Simulation summary

| compound | symmetry | case | observed | functional | cell volume per atom [Å3/atom] |
|---|---|---|---|---|---|
| Na4Br3Cl | Pm-3m | (001) biaxial strain, ε = -1% | - | LDA | 23.0 |
| Cr2WTiC2 | P4mm | ε_[110] = -1.5%, uniaxial | - | PBEsol | 10.6 |
| 6H-SiC | - | initially P63mc, polymorph 2 | volume = 10.36 Å³/atom (6-layer polytype, diffraction) | GFN1-xTB (tight binding) | 11.3 |
| Pb2AlNbO6 | P4/mmm | +2.4% biaxial strain in the (110) plane | - | MACE-MPA-0 (machine-learned potential) | 13.2 |
| HgMgSeTe | P3m1 | - | - | MACE-MPA-0 (machine-learned potential) | 32.7 |
| Zn5Ca | P6/mmm | - | - | PBE | 17.9 |
| CaFCl | P63/mmc | (11-20) biaxial strain, ε = +2% | unstrained CaFCl (P4/nmm): volume = 17.23 Å³/atom (diffraction) | PET-OMAD-S (machine-learned potential) | 18.0 |
| NiO | R-3m | - | NiO (Fm-3m): volume = 9.08 Å³/atom (diffraction) | PBE | 9.2 |
| HfSnSi2O8 | I-4m2 | -0.5% biaxial strain in the (001) plane | - | MACE-MPA-0 (machine-learned potential) | 10.9 |
| ZrW2 | Fd-3m | - | volume = 18.40 Å³/atom (diffraction) | EAM (force field) | 18.5 |
| Zr2NbO6 | Immm | (001) biaxial strain, ε = -0.8% | - | PBE | 10.8 |
| Ni5Fe | P-3m1 | ε_[0001] = -2.4%, uniaxial | - | EAM (force field) | 10.9 |